{"compound": "Cu2AlSe2S", "space_group": "Cc", "method": "r²SCAN", "mean Cu Bader volume [Å³]": 14.2, "mean Al Bader volume [Å³]": 6.0, "mean Se Bader volume [Å³]": 29.1, "mean S Bader volume [Å³]": 27.9}
{"compound": "monoclinic Cu2ScSi3", "space_group": "C2/m, No. 12", "method": "r²SCAN", "interband ε2 at 0.5 eV": 47, "interband ε2 at 0.75 eV": 44, "interband ε2 at 1 eV": 32, "interband ε2 at 1.25 eV": 29, "interband ε2 at 1.5 eV": 26, "interband ε2 at 2 eV": 26}
{"compound": "orthorhombic CdNiTh", "space_group": "Cmcm, No. 63", "method": "r²SCAN", "R(450 nm) [%]": 57, "R(550 nm) [%]": 60, "R(633 nm) [%]": 60, "R(650 nm) [%]": 60}
{"compound": "MgIn2Br3Cl", "space_group": "Immm", "method": "r2SCAN+rVV10", "distance to the convex hull [meV/atom]": 63, "crystal binding energy relative to isolated atoms [eV/atom]": 3.04, "theoretical density [g/cm3]": 4.20}
{"compound": "orthorhombic NpK2CsO5", "space_group": "Immm, No. 71", "method": "r²SCAN", "calculated Eg (direct) [eV]": 1.38, "calculated electronic band gap Eg with SOC included [eV]": 0.95}
{"compound": "La3Ag3Ga2", "space_group": "Cmcm", "method": "r²SCAN", "C_abs/V of a small sphere in water (400–700 nm) [μm²/μm³]": 25, "C_abs/V of a small sphere in water (700–1350 nm) [μm²/μm³]": 5.7}
{"compound": "hexagonal ZnNiZr", "space_group": "P-62m, No. 189", "method": "r²SCAN", "NN Ni–Zn separation [Å]": 2.45, "NN Zr–Ni separation [Å]": 2.69}
{"compound": "triclinic Au2La13", "space_group": "P-1, No. 2", "method": "r²SCAN", "calculated band gap [eV]": 0.0}
{"compound": "orthorhombic PtSc3O", "space_group": "Cmcm, No. 63", "method": "r²SCAN", "spectral extent of optical hyperbolicity [eV]": 0.00, "average imaginary part of the interband relative permittivity (800–2500 nm)": 31}
{"compound": "orthorhombic Al2Fe", "space_group": "Cmcm, No. 63", "method": "r²SCAN", "m(Fe) [μB]": 1.84}
{"compound": "orthorhombic C12H8Br2MnN4", "space_group": "Pnnm, No. 58", "method": "HSE", "calculated Eg (direct) [eV]": 2.82}
{"compound": "monoclinic Ga3CaGe", "space_group": "Cm, No. 8", "method": "r²SCAN", "partial DOS of Ca 3d states at EF per eV and Ca atom": 0.24, "partial DOS of Ga 4s states at EF per eV and Ga atom": 0.051, "partial DOS of Ga 4p states at EF per eV and Ga atom": 0.16, "partial DOS of Ge 4s states at EF per eV and Ge atom": 0.058, "partial DOS of Ge 4p states at EF per eV and Ge atom": 0.19}
{"compound": "tetragonal AgTi2ZrC", "space_group": "P4/mmm, No. 123", "method": "r²SCAN", "interband ε2 at 0.5 eV": 16, "interband ε2 at 0.75 eV": 23, "interband ε2 at 1 eV": 20, "interband ε2 at 1.25 eV": 23, "interband ε2 at 1.5 eV": 22, "interband ε2 at 2 eV": 23}
{"compound": "hexagonal cesium cadmium trichloride", "measured": "optical gap 4.75 eV (optical absorption)", "method": "HSE", "calculated Eg (direct) [eV]": 4.00, "calculated electronic band gap Eg with SOC included [eV]": 3.97}
{"compound": "triclinic C15H13NO2", "space_group": "P-1, No. 2", "method": "r2SCAN+rVV10", "E_form [eV/atom]": 0.0}
{"compound": "orthorhombic WMg3N4", "space_group": "Pmn21, No. 31", "method": "GW (G0W0 from r2SCAN)", "calculated Eg (direct) [eV]": 5.46, "Z factor at the valence band edge": 0.77, "QP weight at the CBM": 0.82, "calculated electronic band gap Eg with SOC included [eV]": 5.18, "calculated smallest direct gap including spin–orbit coupling (SOC) [eV]": 5.39}
{"compound": "monoclinic C6H16Cl2CuN8O2S2", "space_group": "P21/c, No. 14", "method": "r2SCAN+rVV10", "Cu 3d orbital occupancy per atom": 9.4, "band center ε_3d − E_VBM of occupied Cu states [eV]": -2.26, "C 2p orbital occupancy per atom": 2.5, "band center ε_2p − E_VBM of occupied C states [eV]": -5.76, "O 2p orbital occupancy per atom": 5.0, "band center ε_2p − E_VBM of occupied O states [eV]": -4.43}
{"compound": "cubic InY3", "space_group": "Pm-3m, No. 221", "method": "r²SCAN", "Y 4d orbital occupancy per atom": 2.0, "barycentre of the filled part of the Y 4d band referenced to the Fermi energy [eV]": -1.20, "In 5s orbital occupancy per atom": 1.2, "barycentre of the filled part of the In 5s band referenced to the Fermi energy [eV]": -5.67, "In 5p orbital occupancy per atom": 2.6, "barycentre of the filled part of the In 5p band referenced to the Fermi energy [eV]": -1.67}
{"compound": "rhombohedral Mo2W2Nb3", "space_group": "R-3m, No. 166", "method": "r²SCAN", "main component Vzz of the EFG tensor at W [×10²¹ V/m²]": -1.95, "(Vxx − Vyy)/Vzz at the W site": 0.00, "main component Vzz of the EFG tensor at Mo [×10²¹ V/m²]": -0.28, "(Vxx − Vyy)/Vzz at the Mo site": 0.00, "magnitude of CQ(Mo) [MHz]": 0.150, "max. NQR freq. (Mo) [MHz]": 0.045}
{"compound": "monoclinic BiTl3Sb2Te6", "space_group": "C2/m, No. 12", "method": "r2SCAN+rVV10 shifted to the HSE06 gap", "zero-frequency electronic refractive index": 5.23, "high-frequency dielectric constant": 27.4, "real refractive index (589 nm)": 6.72, "static electronic birefringence": 0.063, "Δn at 589 nm": 0.234, "direct-transition absorption onset at α = 1 × 10⁴ cm⁻¹ [eV]": 0.86}
{"compound": "Sc5Pt6Sn", "space_group": "Immm", "method": "r²SCAN", "wavelength of the reflectance dip [nm]": 390, "R_min at the reflectivity dip [%]": 30}
{"compound": "tetragonal IrCoFe6", "space_group": "P4/mmm, No. 123", "method": "r²SCAN", "unscreened free-carrier plasma energy ħω_p [eV]": 5.27, "lowest volume plasmon energy Ep [eV]": 15.97, "localized surface plasmon resonance quality factor −ε1/ε2 at 633 nm": 0.16, "solar absorptivity of the opaque material [%]": 37, "visible transmittance T_vis at a film thickness of 10 nm [%]": 21, "spectral extent of optical hyperbolicity [eV]": 0.00}
{"compound": "ScPd9Ga2", "space_group": "P4/mmm", "method": "r²SCAN", "elastic stiffness constant C11 [GPa]": 205, "elastic stiffness constant C12 [GPa]": 147, "elastic stiffness constant C13 [GPa]": 155, "elastic stiffness constant C33 [GPa]": 201, "elastic stiffness constant C44 [GPa]": 81.3, "elastic stiffness constant C66 [GPa]": 72.6}
{"compound": "monoclinic Y6ON5", "space_group": "C2/m, No. 12", "method": "r²SCAN", "C_abs/V of a small sphere in water (400–700 nm) [μm²/μm³]": 4.0, "C_abs/V of a small sphere in water (700–1350 nm) [μm²/μm³]": 29}
{"compound": "tetragonal Co8Mn4Sm", "space_group": "I4/mmm, No. 139", "method": "r²SCAN", "plasma energy ħω_p [eV]": 2.97, "root-mean-square Fermi velocity [×10⁵ m/s]": 2.82, "bulk resistivity × electron mean free path [×10⁻¹⁶ Ω m²]": 20.6, "lowest Drude plasma frequency [eV]": 2.81, "largest principal plasma frequency [eV]": 3.25, "resistivity–mean free path product along the best axis [×10⁻¹⁶ Ω m²]": 16.3}
{"compound": "triclinic In2CuGeO6", "space_group": "P1, No. 1", "method": "r2SCAN+U", "net spin moment [Bohr magnetons per atom]": 0.0}
{"compound": "monoclinic Ir2Bi5O12", "space_group": "C2/m, No. 12", "method": "r²SCAN", "modulus of rigidity (G) [GPa]": 48.1, "E-modulus [GPa]": 127, "Poisson's ratio": 0.32, "theoretical density [g/cm3]": 9.79, "B [GPa]": 119, "universal anisotropy index A^U": 0.50}
{"compound": "tetragonal TaRuCuO6", "space_group": "P42nm, No. 102", "method": "r²SCAN", "magnitude of the Cu spin magnetic moment with spin-orbit coupling [μB]": 0.77, "magnitude of the Ru spin magnetic moment with spin-orbit coupling [μB]": 1.37}
{"compound": "BaMgGe", "space_group": "P213", "method": "r²SCAN", "Ba 5p orbital occupancy per atom": 6.0, "band center ε_5p − E_VBM of occupied Ba states [eV]": -13.69, "Ge 4s orbital occupancy per atom": 1.7, "band center ε_4s − E_VBM of occupied Ge states [eV]": -7.62, "Ge 4p orbital occupancy per atom": 4.4, "band center ε_4p − E_VBM of occupied Ge states [eV]": -1.28}
{"compound": "BaCaNb4O12", "space_group": "P4/mmm", "method": "r²SCAN", "Ba 5p orbital occupancy per atom": 5.9, "band center ε_5p − E_VBM of occupied Ba states [eV]": -10.45, "Nb 4d orbital occupancy per atom": 2.5, "band center ε_4d − E_VBM of occupied Nb states [eV]": -3.81, "O 2p orbital occupancy per atom": 4.9, "band center ε_2p − E_VBM of occupied O states [eV]": -2.36}
{"compound": "Sc11Ga4Al9", "space_group": "Cmmm", "method": "r²SCAN", "Sc 3d orbital occupancy per atom": 2.0, "barycentre of the filled part of the Sc 3d band referenced to the Fermi energy [eV]": -1.82, "Ga 4s orbital occupancy per atom": 1.1, "barycentre of the filled part of the Ga 4s band referenced to the Fermi energy [eV]": -7.03, "Ga 4p orbital occupancy per atom": 2.4, "barycentre of the filled part of the Ga 4p band referenced to the Fermi energy [eV]": -2.94}
{"compound": "CsRb3K2I6", "space_group": "C2/m", "method": "r2SCAN+rVV10", "magnitude of CQ(K) [MHz]": 0.207, "max. NQR freq. (K) [MHz]": 0.106}